DFT results

r²SCAN+D3(BJ) run on β-P4S5, +1.8% [100]/[010] shear strain finished: mean nearest-neighbour (NN) spacing = 2.107 Å, shortest bond length from S to its first coordination sphere = 2.100 Å, distance from S to its farthest first-shell neighbor = 2.129 Å
PBEsol run on Sc2InAlN4 (space group C2/m) (remark: without LO-TO splitting) finished: maximum zone-center phonon frequency (no LO-TO splitting) = 647 1/cm
r²SCAN run on WSe3 (space group P6/mmm, No. 191) finished: elastic stiffness c33 = 158.6 GPa, elastic stiffness c44 = 16.04 GPa, VRH Poisson's ratio = 0.278, isotropic aggregate VP = 4.447 km/s, polycrystalline transverse sound velocity = 2.464 km/s, Debye characteristic temperature from elastic data = 257.0 K
PBEsol run on Ga3AlN2As2 (space group Cmm2, No. 35) finished: volume per atom = 16.2 Å3/atom
vdW-DF-C09 run on Ti2IrCu (space group P4/mmm, No. 123) finished: density of states N(E) averaged over approximately EF ± 0.2 eV = 0.882 states/eV per atom, average Fermi velocity = 2.158 10⁵ m/s
PBEsol run on In2AlGaSe6 (space group P1, No. 1) finished: volume per atom = 26.9 Å3/atom
EAM (force field) run on PdPt3 (space group Pmmm, No. 47) finished: shear modulus (VRH average) = 64.27 GPa, Young's modulus (Voigt–Reuss–Hill average) = 179.2 GPa, VRH Poisson's ratio = 0.394, isotropic aggregate VP = 4.369 km/s, polycrystalline transverse sound velocity = 1.826 km/s, Debye characteristic temperature from elastic data = 249.9 K
PBE+D3(BJ) run on InNbP2Cl2 (space group P2/m) finished: formation enthalpy = -0.30 eV atom⁻¹
PBE run on BaSnS3 (space group P63/mmc) finished: reciprocal of the direction-averaged inverse hole effective mass = 0.630 m_e
PBE run on zinc-blende GaP (space group F-43m, No. 216) finished: volume per atom = 21.3 Å3/atom [observed: volume = 20.24 Å³/atom (diffraction)]
HSE06@PBE run on scheelite-type CaZnF4 finished: computed Eg^dir = 7.460 eV
r²SCAN run on ordered Si0.5Ge2.5N4 (space group R-3m, No. 166) finished: reciprocal of the direction-averaged inverse hole effective mass = 0.771 m_e
PBE run on Li9Ge4 (space group P63/mmc), +2.25% shear strain between [1-100] and [11-20] finished: mean nearest-neighbour (NN) spacing = 2.604 Å, shortest bond length from Ge to its first coordination sphere = 2.417 Å, distance from Ge to its farthest first-shell neighbor = 3.208 Å
PBE run on CrMnP2 (space group P-3m1, No. 164) finished: crystallographic density Dx = 5.608 g/cm^3, mean nearest-neighbour (NN) spacing = 2.321 Å, lattice parameter a = 3.154 Å, unit-cell parameter c = 5.803 Å, average distance from the P site to its 6 nearest neighbors = 2.329 Å
RPBE+D3 run on rock-salt RbF (space group Fm-3m, No. 225), -1% isotropic strain within the (110) plane (remark: without LO-TO splitting) finished: maximum zone-center phonon frequency (no LO-TO splitting) = 147 1/cm [observed: unstrained RbF (Fm-3m): highest zone-centre phonon = 156 cm⁻¹ (far-infrared reflection)]
LDA run on GaS (space group Fm-3m, No. 225) finished: density of states N(E) averaged over approximately EF ± 0.2 eV = 0.413 states/eV per atom, average Fermi velocity = 8.948 10⁵ m/s